[r2SCAN meta-GGA] rhombohedral VB2 (R-3m), (01-15) surface: work function = 4.46 eV; vs experiment: VB2 (P6/mmm): work function 3.95 eV (thermionic emission)
[r2SCAN meta-GGA] cubic Ba2Si2Te (Fd-3m): magnetic moment = 0.00 μB per atom
[r2SCAN meta-GGA] hexagonal Re4OsN (P-6m2): formation energy = -0.10 eV per atom
[r2SCAN meta-GGA] monoclinic CaWO4 (P2/c): calculated least direct gap = 4.01 eV
[r2SCAN meta-GGA] orthorhombic LaYI2Cl4 (Amm2), (010) surface: surface energy = 0.35 J/m²
[the study of doping limits (r2SCAN, against HSE06's band edges)] orthorhombic Ba3Cu2ScInO5Te2 (Cmce): n-type doping limit below the conduction-band bottom = 1.23 eV
[r2SCAN meta-GGA] cubic Ca3Y4F18 (I-43m): formation energy = -4.33 eV per atom
[HSE06 hybrid DFT] orthorhombic Ga5AlSb5As (Pmm2): calculated band gap = 0.87 eV
[r2SCAN meta-GGA] orthorhombic Cs3Zn3As2P (Cmcm), (111) surface: surface energy = 0.33 J/m²
[HSE06 hybrid DFT] orthorhombic BaMgZnSe3 (Cmcm): calculated band gap = 2.72 eV
[r2SCAN meta-GGA] tetragonal Fe3CoAl4 (P4/mmm): magnetic moment = 0.12 μB per atom
[r2SCAN+rVV10] monoclinic GeSi8 (P21/m): bulk modulus = 91 GPa
[r2SCAN meta-GGA] rhombohedral Ca2BiTaO6 (R3): volume = 14.0 Å³ per atom
[HSE06 hybrid DFT] tetragonal K2Ni(CN)2 (P42/mnm): calculated least direct gap = 2.33 eV
[r2SCAN meta-GGA] KCuHfS3 (Cmcm): shear modulus = 29 GPa, Young's modulus = 72 GPa
[r2SCAN meta-GGA] monoclinic K7Zn4InSe8 (Pm): volume = 29.3 Å³ per atom
[r2SCAN+rVV10] tetragonal Rb2Sc5MgIr8Ge2 (I4/mmm): shear modulus = 30 GPa, Young's modulus = 77 GPa
[r2SCAN meta-GGA] tetragonal Co6AlGe (P4/mmm): calculated band gap = 0.00 eV
[HSE06 hybrid DFT] monoclinic WP12O24 (C2/m): calculated least direct gap = 4.31 eV, calculated band gap with spin-orbit coupling = 4.19 eV
[r2SCAN+rVV10] AgBi15O8F32 (P1): shear modulus = 29 GPa, Young's modulus = 75 GPa
[r2SCAN meta-GGA] cubic WMo2Al (Fm-3m): volume = 15.4 Å³ per atom
[r2SCAN meta-GGA] (NH4)6Tl3Mg8RuF27 (P1), (001) surface (remark: may be polar): surface energy = 0.80 J/m²
[r2SCAN+rVV10] tetragonal Y9Bi5O5 (P4/n): density = 7.29 g/cm³, energy above competing phases = -13 meV/atom, cohesive energy = 5.82 eV/atom, states at Fermi level = 0.25 per eV per atom
[r2SCAN+rVV10] AgCuMgSiTe4 (Pc): density = 5.25 g/cm³, cohesive energy = 3.31 eV/atom
[r2SCAN meta-GGA] orthorhombic Sr4La2Co2TiO11 (Immm): volume = 13.9 Å³ per atom
[r2SCAN meta-GGA] LuRhO3 (R-3), (01-12) surface, on: cation: adsorption energy of NH3 on a metal or metalloid ion = -1.62 eV
[r2SCAN meta-GGA] hexagonal InNbW3Se8 (P63/mmc): shear modulus = 24 GPa, Young's modulus = 59 GPa
[r2SCAN+rVV10] NaSnN (P63mc): calculated band gap = 1.41 eV
[r2SCAN meta-GGA] orthorhombic V16AlSi14As17 (Cmm2): density = 6.04 g/cm³, energy above competing phases = 71 meV/atom, cohesive energy = 4.44 eV/atom, states at Fermi level = 0.16 per eV per atom
[r2SCAN meta-GGA] trigonal Ti6O (P-31c), (0001) surface: surface energy = 2.13 J/m²
[r2SCAN+rVV10] hexagonal Y5Ge3 (P63/mcm): formation energy = -0.95 eV per atom; vs experiment: formation enthalpy -718.4 kJ/mol (298.15 K)
[HSE06 hybrid DFT] gamma-AgI: calculated band gap = 2.50 eV; vs experiment: band gap 2.82 eV (sphalerite, 300 K, direct)